Simulation summary

K$_{2}$MnCl$_{4}$Br$_{2}$ (space group I4/mmm) by r²SCAN+rVV10 -> mean electron effective mass 0.75 m_e
La$_{6}$Co$_{2}$Ni (space group P$\bar{3}$1m) by PET-OMat-S (machine-learned potential) -> shear modulus (Hill average) 7.46 GPa, Young's modulus (Hill average) 20.29 GPa, elastic constant C11 44.87 GPa, elastic constant C12 21.41 GPa, elastic constant C13 15.06 GPa, elastic constant C33 30.24 GPa
Mg$_{2}$GeSe$_{4}$ (space group I$\bar{4}$2m), neutral magnesium vacancy (V$_{Mg}$), 35 atoms/cell by TASK -> calculated widest gap near the Fermi level 2.615 eV, calculated gap between filled and empty levels 0.000 eV; vs experiment: undoped Mg2GeSe4 (orthorhombic, Pnma): band gap = 2.02 eV (single crystal)
TaNbCo$_{2}$P$_{2}$ (space group Pmn2$_{1}$) by PBEsol+DMFT -> largest lasting moment of a d shell in the paramagnet 0.153 μB, largest instantaneous moment of a d shell 1.707 μB, mass enhancement of the quasiparticles 1.234
Mg2C3 (space group C2/m) by HSE06 hybrid DFT -> lattice constant a 4.782 Å, lattice constant b 4.665 Å, lattice constant c 5.010 Å, density 2.598 g/cm³, mean distance to the nearest neighbour 1.684 Å, β of the conventional cell 104.5 °; vs experiment: a = 4.831, b = 4.7 Å (synchrotron powder X-ray diffraction, on the paper's own axes), density = 2.58 g/cm³ (β, monoclinic)
Na$_{2}$PbMnCl$_{6}$ (space group R3), bromine dopant on a chlorine site (Br$_{Cl}$) (site 1 of 2), substitution level 1/24 by DD-PBE0 -> calculated widest gap near the Fermi level 5.526 eV, calculated gap between filled and empty levels 5.526 eV, net spin moment of the cell 20 μB, largest spin moment on one atom 4.586 μB
Mg$_{2}$CdZnTe$_{4}$ (space group R3m), neutral tellurium vacancy (V$_{Te}$) (next to 1 Cd and 3 Zn), relative to the pure elements, supercell of 32 atoms by r²SCAN+SOC (remark: doubtful: it includes the strain energy of another functional's geometry) -> formation energy 3.03 eV
Ca2MgAg4Al3 (space group P-4m2), Mn substituting for Mg, 1 in 4 by PET-OMat-S (machine-learned potential) -> substitution energy 0.94 eV
Cu$_{2}$HgGeSe$_{2}$Te$_{2}$ (space group Fmm2), neutral selenium on the germanium site (Se$_{Ge}$), relative to the pure elements, supercell of 32 atoms by HSE06 hybrid DFT (remark: doubtful: it includes the strain energy of another functional's geometry) -> formation energy 2.18 eV
TiSn$_{3}$S$_{6}$Se$_{2}$ (space group R$\bar{3}$m), chlorine dopant on a selenium site (Cl$_{Se}$), substitution level 1/4 by r2SCAN meta-GGA -> lattice constant a 7.524 Å, lattice constant c 17.50 Å, mean distance from the doped site to its 3 nearest neighbours 2.775 Å, change in volume per atom 0.064 %
Pd$_{3}$AuP$_{8}$ (space group R$\bar{3}$), neutral palladium vacancy (V$_{Pd}$), 24 atoms/cell by r2SCAN meta-GGA -> density of states within about 0.4 eV of the Fermi level 0.331 states/eV per atom
MnNi$_{3}$ (space group I4/mmm), (100) face, slab thickness = 8.8 Å by DFT (PBEsol) -> net magnetic moment 1.22 μB/atom
MoWGe$_{2}$Si$_{2}$ (space group Amm2) by HSEsol (remark: doubtful: it includes the strain energy of another functional's geometry) -> energy of mixing from WGeSi and MoGeSi in the Fmm2 structure -1.995 meV/atom
Sc$_{4}$Ru$_{3}$Si, (110) surface slab, thickness t ≈ 9 Å (ordered-cell indices), Ni substitution at the outermost Ru sites by DFT (PBEsol) -> density of states within about 0.2 eV of the Fermi level 0.638 states/eV per atom
SrO$_{6}$Cl$_{2}$ (space group Fdd2), sulfur dopant on a chlorine site (S$_{Cl}$), substitution level 1/8 by HSE06 hybrid DFT (remark: doubtful) -> calculated widest gap near the Fermi level 3.175 eV
CuMnBiSe3 (space group P21/m), (100) surface, 15.1 Å film by DFT (PBEsol) (remark: not the ground state) -> work function 4.63 eV
Ba$_{4}$Cu$_{3}$O$_{6}$Se (space group Im$\bar{3}$m), neutral selenium on the copper site (Se$_{Cu}$), 28 atoms/cell by DFT (PBEsol) -> density of states within about 0.4 eV of the Fermi level 0.178 states/eV per atom
Mg3S2Se (space group Immm), (010) surface, 13.2 Å film by HSE06 hybrid DFT -> calculated smallest direct gap 3.396 eV
Ta3Nb4C2N5 (space group P3m1), Si substituting for C (site 1 of 2), 16.7% Si by r²SCAN+SOC -> density of states within about 0.4 eV of the Fermi level 0.397 states/eV per atom
RuIr$_{3}$ (space group C2/m), indium dopant on an iridium site (In$_{Ir}$) (site 3 of 3), substitution level 1/24 by DFT (PBEsol) -> substitution energy 0.71 eV
FeNi2 (space group P-62m), neutral H interstitial, 27-atom cell by r2SCAN meta-GGA -> density of states within about 0.4 eV of the Fermi level 0.768 states/eV per atom, spin polarisation near the Fermi level -64.50 %, net spin moment of the cell 37.75 μB, largest spin moment on one atom 3.035 μB
Mn3Rh2Pt (space group P-3m1) by DFT (PBEsol) -> elastic constant C13 124.2 GPa, elastic constant C33 352.4 GPa, elastic constant C44 79.96 GPa, largest spin moment on one atom 3.704 μB, Poisson's ratio (Hill average) 0.306, longitudinal speed of sound in a polycrystal 5.297 km/s
Be$_{4}$Si$_{4}$SbNAs$_{6}$ (space group P1) by PBEsol0 -> median energy of the optical transitions 5.743 eV
Ta$_{2}$Ru (space group I4/mmm), (001) face, slab thickness = 4.8 Å by vdW-DF2 -> work function 4.13 eV